| compound | symmetry | case | theory | remark | result | experiment |
|---|---|---|---|---|---|---|
| intermetallic MnAu7 | I4/mmm | neutral vacancy on the manganese sublattice, 32-atom cell | DFT-PBEsol | - | mean radial displacement of the defect's first coordination shell (positive outward) -0.011 Å; maximum atomic displacement in the host lattice 0.015 Å | - |
| La5NS4(110) slab | I4/mmm | 11.5 Å film | hybrid DFT (HSE06) | doubtful: it includes the strain energy of another functional's geometry | surface energy σ 0.48 J/m² | - |
| CaIrO3-type magnesium metagermanate | - | zinc dopant on a germanium site, 1 in 6 | DD-RSH-CAM | - | calculated max. energy gap near EF 2.494 eV; calculated energy separation between the highest filled and lowest empty states 2.298 eV; net magnetic moment of the simulation cell (spin only) 2 Bohr magnetons; largest local spin magnetic moment μ_spin 0.479 Bohr magnetons | undoped MgGeO3 (Pbca): optical gap 5.68 eV (polycrystal, 295 K, diffuse reflectance) |
| intermetallic Ru3Rh | P63/mmc | copper dopant on a ruthenium site, 1 in 18 | hybrid DFT (HSE06) | - | energy of substitution 0.75 eV | - |
| YScTi2V2Ir4 | C222 | - | WC | doubtful: it includes the strain energy of another functional's geometry | ΔE_mix vs. I-4m2 YTiVIr2 and I-4m2 ScTiVIr2 2.647 meV per atom | - |
| BeTlSbCl6 | P3 | sheet, 2 layers | DFT (LDA) | - | effective mass of electrons 3.95 m_0 | - |
| CdHg2SeTe2(100) slab | Cmc21 | 13.5 Å film | r2SCAN+SOC | doubtful: it includes the strain energy of another functional's geometry | surface energy σ 0.12 J/m² | - |
| AgHg2GaS4 (silver mercury gallium sulfide) | I-42m | - | DFT (r2SCAN) | - | V/N 23.8 Å^3/atom | - |